Computed values

* K2NiF4-type C2S in I4/mmm, #139: MACE-MPA-0+D3(BJ) (machine-learned potential) atomic volume 10.7 Å³ per atom; vs observed: Ca2SiO4 (P21/c): volume = 12.36 Å³/atom (diffraction)
* Mo$_{4}$PdSi$_{5}$ (molybdenum palladium silicide) in P4/mmm, #123: PET-MAD-S 1.6 (machine-learned potential) E$_{form}$ -0.19 eV atom⁻¹
* Ta-W compound TaW$_{5}$ in Cmmm, #65, -2.4% uniaxial strain parallel to [001]: r²SCAN+D3(BJ) atomic volume 15.9 Å³ per atom
* InGa$_{2}$AlSbP$_{3}$ in Pm, #6: PET-OMAD-S (machine-learned potential) Hill shear modulus 32.94 GPa, E$_{VRH}$ 84.88 GPa, max. Γ phonon freq. (computed cell) 407.5 1/cm, formation energy referenced to the Pm phases of Ga$_{3}$AlSbP$_{3}$ and In$_{3}$AlSbP$_{3}$ -6.444 meV atom⁻¹, Poisson's ratio (Voigt–Reuss–Hill average) 0.288, Vickers hardness predicted by an empirical model 4.974 GPa
* H$_{2}$AlI$_{5}$ in P1, #1: SG4 CBM effective mass 1.48 mₑ
* Mo-Ir-Ga compound MoIr$_{2}$Ga in P4/mmm, #123: PET-OMat-S (machine-learned potential) Hill shear modulus 121.4 GPa, E$_{VRH}$ 313.8 GPa, elastic stiffness c11 475.8 GPa, elastic stiffness c12 128.9 GPa, elastic stiffness c13 177.3 GPa, elastic stiffness c33 358.9 GPa
* Y-Zr-Al compound YZr$_{2}$Al$_{6}$ in P6/mmm, #191: PBEsol E$_{form}$ -0.47 eV atom⁻¹
* MgNiP (magnesium nickel phosphide) in P-6m2, #187: SCAN atomic volume 14.7 Å³ per atom
* alpha-magnesium dichloride in R-3m, #166: LDA atomic volume 20.7 Å³ per atom; vs observed: volume = 21.88 Å³/atom (diffraction)
* Zn-Rh-In compound ZnRh$_{2}$In in Fm-3m, #225: PBEsol+D3(BJ)-ATM (remark: doubtful) mean carrier speed at the Fermi energy 6.902 10⁵ m/s
* Y$_{6}$C$_{3}$Se$_{2}$S in C2/m, #12, (001) plane strained biaxially by +0.5%: PET-MAD-S 1.6 (machine-learned potential) lowest q = 0 optical phonon frequency ν$_{opt}$ (minus sign if imaginary) 121.4 1/cm
* MgPdZn in Amm2: PBEsol lowest q = 0 optical phonon frequency ν$_{opt}$ (minus sign if imaginary) 90.38 1/cm, λ 0.250, electron mean free path at room temperature 16.64 nm
* Mn$_{6}$InGaC$_{2}$ (manganese indium gallium carbide) in Fm-3m, #225, -1% uniaxial strain parallel to [001]: HISS atomic volume 14.9 Å³ per atom
* ordered In$_{0.2}$Ga$_{0.8}$N in R3m, #160: HSE06 E$_{form}$ -0.37 eV atom⁻¹
* SrAg$_{2}$Te$_{2}$ (strontium silver telluride) in P-3m1, #164: r²SCANh atomic volume 29.4 Å³ per atom
* Yb-Ni-Au compound YbNi$_{4}$Au in F-43m, #216: BEEF-vdW (remark: 4f levels left out) calculated band gap 0.00 eV
* V3W in P4/mmm: HSE06 E$_{form}$ -0.04 eV atom⁻¹
* Zr-Pd-Zn compound Zr$_{4}$PdZn in P4/mmm, #123: optB88-vdW near-Fermi-level density of states (DOS, window half-width ≈ 0.2 eV) 0.697 states/eV per atom
* SbAsN$_{6}$ in R3, #146, +1% uniaxial strain parallel to [11-20]: PBEsol (remark: doubtful) ⟨ε$_{∞}$⟩ 10.68, direction-averaged n(0) 3.268
* Hf2TaZr3N6 in R32: r²SCAN-L (remark: doubtful: it includes the strain energy of another functional's geometry) E$_{form}$ -1.73 eV atom⁻¹
* Pd-Tl compound Pd$_{5}$Tl in Cmmm, #65: PBEsol (remark: without LO-TO splitting) highest-frequency Γ mode without LO–TO splitting 202 1/cm
* TaSe$_{4}$ (tantalum selenide) in P4/mcc, #124: MN12-SX calculated band gap 0.00 eV
* SrCa$_{3}$Ge$_{2}$O$_{8}$ in Pm, #6: MACE-MPA-0 (machine-learned potential) E$_{form}$ -2.55 eV atom⁻¹
* zinc-blende mercuric telluride: r²SCAN (remark: doubtful: two programs disagree under PBEsol) lattice thermal conductivity at room temperature, averaged over x, y and z 1.414 W/mK, directionally averaged lattice thermal conductivity at room temperature without isotope scattering 1.417 W/mK; vs observed: thermal conductivity = 2.5 W/(m K) (300 K)
* Bi4SSe3Te2 in R3m: HSE06+D3(BJ) calculated direct band gap 0.877 eV, hole effective mass m$_{h}$* harmonically averaged over directions 0.191 mₑ
* SrO$_{4}$Cl$_{2}$ in Ccce, #68: HSE06+D3 unit-cell parameter a 5.954 Å, b-axis length 13.07 Å, lattice parameter c 5.920 Å, D$_{calc}$ 3.207 g/cc, mean nearest-neighbour distance 1.702 Å; vs observed: a = 5.98, b = 12.752, c = 5.979 Å (293 K, diffraction, on the paper's own axes); SrO4Cl2 (phase not stated): density = 3.23 g/cm³ (298 K)
* Cs$_{4}$I$_{3}$F in Pm-3m, #221: LDA CBM effective mass 0.35 mₑ
* MgTiN$_{2}$ (magnesium titanium nitride) in R-3m, #166: HSE06 atomic volume 9.7 Å³ per atom
* 1T-silicon ditelluride in P-3m1, #164: LDA atomic volume 26.3 Å³ per atom
* YInSc$_{2}$Al$_{2}$N$_{6}$ in Cm, #8, [001], [010] shear strain component = +3%: PBEsol static dielectric constant κ 42.9
* Sr-Au-In compound SrAu$_{2}$In in R-3m, #166: HSE06 atomic volume 25.8 Å³ per atom
* BaSrMoWO$_{8}$ in I-4m2, #119: r²SCAN (remark: doubtful) hole effective mass m$_{h}$* harmonically averaged over directions 2.580 mₑ